Computed values

With PBEsol, we obtain for CdZnSnO4 (Pmma) a unit-cell parameter a of 6.168 Å, a cell length b of 3.268 Å, a c-axis length of 8.950 Å, a D_calc of 6.636 g cm⁻³, a mean nearest-neighbor separation of 2.033 Å and a Sn–neighbour distance averaged over the 6 closest atoms of 2.114 Å.

Calculations on TaSnS3Se (Pm) with r2SCAN+D3(BJ) yield a unit-cell parameter a of 5.898 Å, a cell length b of 3.586 Å, a c-axis length of 6.512 Å, a D_calc of 5.725 g cm⁻³, a mean nearest-neighbor separation of 2.490 Å and an interaxial angle β in the conventional cell of 90.29 °.

Calculations on a Sn-on-Al substitution in LaScBiAlO6 (R3) (substituted fraction x = 1/4) with PBE yield a unit-cell parameter a of 5.843 Å, a c-axis length of 14.01 Å, an average distance from the dopant site to its 6 nearest neighbors of 2.082 Å and a per-atom volume change ΔV/V_0 of 3.114 %.

With PBEsol, we obtain for MnP-type PdSi (Pnma) a unit-cell parameter a of 5.549 Å, a cell length b of 3.451 Å, a c-axis length of 6.081 Å, a D_calc of 7.671 g cm⁻³, a mean nearest-neighbor separation of 2.431 Å and a shortest nearest-neighbor distance of 2.431 Å. In experiments on it, a = 5.599, b = 3.381, c = 6.133 Å (diffraction, on the paper's own axes) and the density is 7.69 g/cm³.

Calculations on elemental bismuth-I with PBEsol yield a unit-cell parameter a of 4.519 Å, a c-axis length of 11.74 Å, a D_calc of 10.03 g cm⁻³, a mean nearest-neighbor separation of 3.074 Å and a Bi–neighbour distance averaged over the 6 closest atoms of 3.272 Å. In experiments on Bi (R-3m), a = 4.546, c = 11.862 Å (rhombohedral, 298 K, hexagonal axes) and the density is 9.78 g/cm³.

Calculations on W2MoS3Se3 (Cm) with PBE+D3(BJ) yield a unit-cell parameter a of 12.60 Å, a cell length b of 3.220 Å, a c-axis length of 9.709 Å, a D_calc of 7.886 g cm⁻³, a mean nearest-neighbor separation of 2.444 Å and an interaxial angle β in the conventional cell of 121.6 °.

With PBEsol, we obtain for Sn substituting for Ga in GaAlO3 (R-3) (1 in 8) a unit-cell parameter a of 4.937 Å, a c-axis length of 13.37 Å, an average distance from the dopant site to its 6 nearest neighbors of 2.172 Å and a per-atom volume change ΔV/V_0 of 2.934 %.

Calculations on lithium aluminum disulfide (LiAlS2) (P3m1) with PBE yield a unit-cell parameter a of 3.795 Å and a c-axis length of 6.483 Å.

With r2SCAN, we obtain for CaAu2Cd (Fm-3m) a unit-cell parameter a of 6.967 Å.

Calculations on SrPbBr2I2 (C2/m) with PBE+D3(BJ) yield a unit-cell parameter a of 13.69 Å, a cell length b of 4.569 Å, a c-axis length of 7.924 Å, a D_calc of 4.804 g cm⁻³, a mean nearest-neighbor separation of 3.119 Å and an interaxial angle β in the conventional cell of 98.79 °.

With r2SCAN, we obtain for Sb substituting for Ge (site 2 of 4) in Si8CGe7 (Amm2) (14.3% Sb) a unit-cell parameter a of 3.899 Å, a cell length b of 15.29 Å, a c-axis length of 10.85 Å, an average distance from the dopant site to its 4 nearest neighbors of 2.559 Å and a per-atom volume change ΔV/V_0 of 2.927 %.

With PBE, we obtain for AgPb (Pm-3m) a unit-cell parameter a of 3.662 Å, a D_calc of 10.65 g cm⁻³, a mean nearest-neighbor separation of 3.172 Å and a shortest nearest-neighbor distance of 3.172 Å.

With PBEsol, we obtain for Sr2HfGeO6 (Fm-3m) a unit-cell parameter a of 7.878 Å, a D_calc of 7.095 g cm⁻³, a mean nearest-neighbor separation of 2.089 Å and a Sr–neighbour distance averaged over the 12 closest atoms of 2.786 Å.

With PBE, we obtain for normal spinel dizinc stannate (Fd-3m) a unit-cell parameter a of 8.769 Å. In experiments on it, a = 8.65 Å (H1_1 (spinel type), diffraction).

With PBEsol, we obtain for Pd substituting for Ag in B11 TiAg (P4/nmm) (1 in 16) a unit-cell parameter a of 2.866 Å, a c-axis length of 8.039 Å, an average distance from the dopant site to its 12 nearest neighbors of 2.861 Å and a per-atom volume change ΔV/V_0 of -0.496 %.

Calculations on Al5P3N2 (R3m) with PBE yield a unit-cell parameter a of 3.579 Å, a c-axis length of 44.52 Å, a D_calc of 2.581 g cm⁻³, a mean nearest-neighbor separation of 2.114 Å and a shortest nearest-neighbor distance of 1.891 Å.

Calculations on L1₁-ordered PtCu with PBE yield a unit-cell parameter a of 2.734 Å and a c-axis length of 12.98 Å. Measurements on PtCu (R-3m) find a = 2.7, c = 12.9 Å (L1_1 (rhombohedral, ordered)).

With PBE+D3(BJ), we obtain for a Zn-on-Ga substitution (site 4 of 4) in Ga4Te2SeS (P3m1) (substituted fraction x = 1/16) a unit-cell parameter a of 3.864 Å, a c-axis length of 16.24 Å, an average distance from the dopant site to its 4 nearest neighbors of 2.558 Å and a per-atom volume change ΔV/V_0 of -1.253 %.

With PBE, we obtain for a Sn-on-Sb substitution (next to 2 Se and 4 Te) in a sheet of ScBiSb2Se3Te3 (substituted fraction x = 1/4) a unit-cell parameter a of 4.147 Å, a cell length b of 7.292 Å, a thickness t measured between outermost atomic centres of 7.250 Å, an average distance from the dopant site to its 6 nearest neighbors of 3.033 Å and a per-atom area change ΔA/A_0 of 0.068 %.

With PBEsol, we obtain for V2RuFe (P4/mmm) a unit-cell parameter a of 2.923 Å, a c-axis length of 5.771 Å, a D_calc of 8.713 g cm⁻³, a mean nearest-neighbor separation of 2.498 Å and a shortest nearest-neighbor distance of 2.474 Å.